triclinic ordered Ga2Te1.5Se1.5 (P1, triclinic), under 2 GPa pressure by HSE06 hybrid DFT -> calculated band gap 2.00 eV
cubic TiV2Mo (Fm-3m, cubic) by DFT (PBEsol) -> density of states within about 0.2 eV of the Fermi level 1.714 states/eV per atom, mean Fermi velocity 3.677 10⁵ m/s
Cs2Al2As2S (C2/m), at 6 GPa by HSE06 hybrid DFT -> lowest optical phonon at the zone centre (negative if imaginary) 60.29 cm⁻¹
monoclinic ordered Ga0.25In0.75As (P2/m, monoclinic), under 3 GPa pressure by r2SCAN meta-GGA -> calculated band gap 0.00 eV [experiment: Ga0.25In0.75As (alloy, F-43m) at ambient pressure: band gap 0.57 eV (13 K, photoluminescence)]
orthorhombic Ru2RhAg (Pmmm, orthorhombic) by DFT (PBEsol) -> bulk modulus 231 GPa
trigonal ordered WSe1.25Te0.75 (P3m1, trigonal), uniaxially strained by +1% along [1-100] by HSE06 hybrid DFT -> calculated smallest direct gap 0.795 eV
YAlN2 (C2/m) by HSE06 hybrid DFT -> calculated smallest direct gap 3.104 eV
tetragonal Sr2Li2CoO2S2 (I4/mmm, tetragonal) by DFT-LDA -> net magnetic moment 0.20 μB per atom